With mTASK, we obtain for GaBiAl2O6 [R3] (1 + 1 superlattice) a mean electron mass of 0.59 electron masses.

With HSE, we obtain for monoclinic As2 Bi1 Hg2 Sb1 [Pc] (superlattice with 2/2 periodicity) a theoretical band gap of 0.00 eV.

With HSE, we obtain for tetragonal Sc-Fe-Ru-Co compound Sc₈FeRuCo₂ [P422] (superlattice with 1/1 periodicity) a density of states within about 0.4 eV of the Fermi level of 0.691 states/eV per atom.

Calculations on Co2AlGaGe2 [Pmc21] (1 + 1 superlattice) with GGA-PBEsol yield a volume of 14.2 Å³ per atom.

With v2-sregTM, we obtain for Y3PtZn2 [P4/mmm] a theoretical band gap of 0.00 eV.

Calculations on tetragonal beryllium aluminum telluride BeAl₂Te₄ [I4̄] with HSE yield a theoretical band gap of 2.44 eV.

Calculations on monoclinic Cs1 H2 Rb1 Te2 [Pm] (superlattice with 1/1 periodicity) with r²SCAN yield an energy of formation of -0.66 eV per atom.

With r²SCAN, we obtain for trigonal ordered AlAs₀.₅P₀.₅ [P3̄m1] (superlattice with 2/2 periodicity) a density of states within about 0.4 eV of the Fermi level of 0.178 states/eV per atom.

With GGA-PBEsol, we obtain for TiFe2Al [P4/mmm] a lattice constant a of 2.890 Å, a lattice constant c of 5.718 Å, a density of 6.484 g/cm³, a mean distance to the nearest neighbour of 2.494 Å and a mean distance from Al to its 8 nearest neighbours of 2.494 Å.

With evGW@r2SCAN, we obtain for monoclinic Br1 Cl1 N1 P1 [Cm] (superlattice with 2/2 periodicity) a theoretical band gap of 7.28 eV.

Calculations on orthorhombic titanium vanadium boride TiVB₂ [Amm2] (superlattice with 1/1 periodicity) with r²SCAN yield a mean distance from Ti to its 7 nearest neighbours of 2.332 Å.

Calculations on tetragonal Ta-Ag-Au compound Ta₆AgAu [P4/mmm] (superlattice with 2/2 periodicity) with BEEF-vdW yield an energy of formation of 0.13 eV per atom.

Calculations on tetragonal Co-In compound CoIn₂ [P4/mmm] with r²SCAN yield an energy of formation of 0.03 eV per atom.

Calculations on Co2PtCu3 [Amm2] with DFT-LDA (remark: doubtful: it includes the strain energy of another functional's geometry) yield an energy of formation of 0.10 eV per atom.

Calculations on a 2D sheet of S2 Sb2 Te1 with TASK yield an ionization potential of 5.99 eV.

Calculations on OsRuN4 [P2/m] (1 + 1 superlattice) with GGA-PBEsol yield an energy of formation of 0.25 eV per atom.

With HSE, we obtain for monoclinic Ag-Al compound AgAl [P2₁/m] a volume of 17.1 Å³ per atom. In the lab, AgAl (R-3m) shows a volume of 17.18 Å³/atom (diffraction).

Calculations on orthorhombic zirconium orthogermanate (ZrGeO₄) [Cmmm] with rigid-ion Morse (force field) yield a volume of 11.1 Å³ per atom. As measured, ZrGeO4 (I41/a) has a volume of 10.41 Å³/atom (diffraction).

With SevenNet-l3i5 (machine-learned potential), we obtain for orthorhombic Hf-Mn-Co-Zn compound HfMn₂Co₂Zn [Imm2] (superlattice with 1/1 periodicity) (remark: not the ground state) an energy of formation of -0.17 eV per atom.

With GGA-PBEsol, we obtain for trigonal Be1 Ca2 H2 Mg1 Sb2 [P3m1] (superlattice with 3/3 periodicity) a theoretical band gap of 0.59 eV.

With HSE06+D3, we obtain for a 2D sheet of lutetium oxide bromide (LuOBr) a theoretical smallest direct gap of 5.294 eV.

Calculations on monoclinic Al1 La1 Se1 Te1 [Pm] (superlattice with 3/3 periodicity) with r²SCAN yield a volume of 27.5 Å³ per atom.

With GGA-PBEsol, we obtain for monoclinic Ni-Cu compound Ni₃Cu [C2/m] a density of states within about 0.4 eV of the Fermi level of 1.364 states/eV per atom, a spin polarisation near the Fermi level of -51.08 % and a largest spin moment on one atom of 0.500 μB.

Calculations on orthorhombic Cr-Fe-Ir compound CrFeIr₂ [Pmm2] with r²SCAN yield a lattice constant a of 2.657 Å, a lattice constant b of 4.134 Å, a lattice constant c of 4.551 Å, a density of 16.35 g/cm³, a mean distance to the nearest neighbour of 2.529 Å and a mean distance from Ir to its 12 nearest neighbours of 2.616 Å.

Calculations on FrCsPtH2 [I4mm] (3 + 3 superlattice) with r²SCAN yield a mean electron mass of 0.41 electron masses.

With optB88-vdW, we obtain for IrGe [Pnma] an energy of formation of -0.17 eV per atom. Experimentally, IrGe (Pnma) has a formation enthalpy of -66.21 kJ/mol (direct synthesis calorimetry).

With PET-OMat-S (machine-learned potential), we obtain for Sc2AsS [R-3m] a volume of 19.2 Å³ per atom.

With HLE17, we obtain for trigonal C1 N2 Zr6 [P3̄1m] a density of states within about 0.4 eV of the Fermi level of 0.881 states/eV per atom.

With PBEsol+DMFT, we obtain for tetragonal calcium rhodium oxide CaRhO [P4₂/mmc] a largest lasting moment of a d shell in the paramagnet of 0.262 μB, a largest instantaneous moment of a d shell of 1.158 μB and a mass enhancement of the quasiparticles of 1.374.

With HSE, we obtain for tetragonal W-Ru-Ag compound W₂RuAg [P4/mmm] a theoretical band gap of 0.00 eV.

With r²SCAN, we obtain for trigonal Mg-Ni-Pd-Al compound Mg₄NiPdAl₂ [P3̄m1] (superlattice with 2/2 periodicity) an energy of formation of -0.36 eV per atom.

Calculations on a 2D sheet of gallium monoselenide (GaSe) (bilayer, one layer rotated by 180°, Se over deeper-lying Se) with r2SCAN+D4 yield a theoretical band gap of 1.89 eV.